At the rVV10 level, AlBiSe (space group No. 11) (remark: without LO-TO splitting) shows a highest optical phonon frequency at Γ of 365 1/cm.

At the HSE06 level, V2IrC (space group R3m) (+1% uniaxial strain along [11-20]) (remark: without LO-TO splitting) shows a highest optical phonon frequency at Γ of 758 1/cm.

At the PBEsol level, Y2Sc3In2N7 (space group No. 160) (-3% equibiaxial strain in (0001)) (remark: without LO-TO splitting) shows a highest optical phonon frequency at Γ of 637 1/cm.

At the r2SCAN level, fluorite-type PtSn2 (space group Fm-3m) (remark: without LO-TO splitting) shows a highest optical phonon frequency at Γ of 143 1/cm.

Experiment gives InN (F-43m) a highest zone-centre phonon of 457 cm⁻¹ (film, Raman scattering). At the optB88-vdW level, rock-salt InN (+1.5% uniaxial deformation along [110]) (remark: without LO-TO splitting) shows a highest optical phonon frequency at Γ of 278 1/cm.

At the PBEsol level, Ti3C2N (space group No. 164) (+1.6% uniaxial deformation along [1-100]) (remark: without LO-TO splitting) shows a highest optical phonon frequency at Γ of 690 1/cm.

According to r2SCAN, B7P2Bi3Sb2 (space group No. 160) (7.5 GPa) (remark: without LO-TO splitting) has a highest optical phonon frequency at Γ of 801 1/cm.

According to PET-MAD-S 1.6 (machine-learned potential), ZnSc2GeN4 (space group No. 6) (remark: without LO-TO splitting) has a highest optical phonon frequency at Γ of 717 1/cm.

According to PBEsol, La2ZnHfO6 (space group R-3) (remark: without LO-TO splitting) has a highest optical phonon frequency at Γ of 703 1/cm.

According to r2SCAN, Ba3SrHf4O12 (space group No. 38) (remark: without LO-TO splitting) has a highest optical phonon frequency at Γ of 820 1/cm.

At the r2SCAN+D3(BJ) level, MgTe (space group No. 166) (-3% uniaxial deformation along [11-20]) (remark: without LO-TO splitting) shows a highest optical phonon frequency at Γ of 269 1/cm.

According to PET-OMat-S (machine-learned potential), MoAu2Cu (space group No. 123) (remark: without LO-TO splitting) has a highest optical phonon frequency at Γ of 186 1/cm.

When ZrW2O8 (P213) is measured, the highest zone-centre phonon is 1030 cm⁻¹ (powder, 298 K, Raman). According to rVV10, ZrW2O8 (space group No. 164) (remark: doubtful: it relaxed to a cell whose proportions differ from the given one's by over 8%; without LO-TO splitting) has a highest optical phonon frequency at Γ of 1002 1/cm.

According to PET-OMAD-S (machine-learned potential), Hg3Zn5S5Se3 (space group No. 156) (-2.4% equibiaxial strain in (0001)) (remark: without LO-TO splitting) has a highest optical phonon frequency at Γ of 329 1/cm.

According to r2SCAN+D3(BJ), InGaSeTe (space group No. 156) (-1% equibiaxial strain in (0001)) (remark: without LO-TO splitting) has a highest optical phonon frequency at Γ of 261 1/cm.

At the PET-MAD-S 1.6 (machine-learned potential) level, Mg2Cd3S4Se (space group No. 44) (remark: without LO-TO splitting) shows a highest optical phonon frequency at Γ of 371 1/cm.

According to PET-OMAD-S (machine-learned potential), La2CP3 (space group Imm2) (on the lattice of La2B3C) (remark: without LO-TO splitting) has a highest optical phonon frequency at Γ of 1335 1/cm.

According to PET-MAD-S 1.6 (machine-learned potential), K3In2I5 (space group C2/m) (remark: without LO-TO splitting) has a highest optical phonon frequency at Γ of 120 1/cm.

According to HSE06, CdNbAu2 (space group No. 123) (remark: without LO-TO splitting) has a highest optical phonon frequency at Γ of 186 1/cm.

According to PBEsol, CdHg2Zn2Se5 (space group No. 160) (+3.6% equibiaxial strain in (0001)) (remark: without LO-TO splitting) has a highest optical phonon frequency at Γ of 216 1/cm.

According to PBEsol, CaCu2AlS4 (space group No. 121) (remark: without LO-TO splitting) has a highest optical phonon frequency at Γ of 448 1/cm.

According to r2SCAN, Cu2B2S3Se (space group No. 5) (remark: without LO-TO splitting) has a highest optical phonon frequency at Γ of 643 1/cm.

According to SevenNet-0 (machine-learned potential), MgSeO4 (space group No. 82) (remark: without LO-TO splitting) has a highest optical phonon frequency at Γ of 861 1/cm.

According to PBEsol, TiMo2Si2C5 (space group No. 160) (remark: without LO-TO splitting) has a highest optical phonon frequency at Γ of 770 1/cm.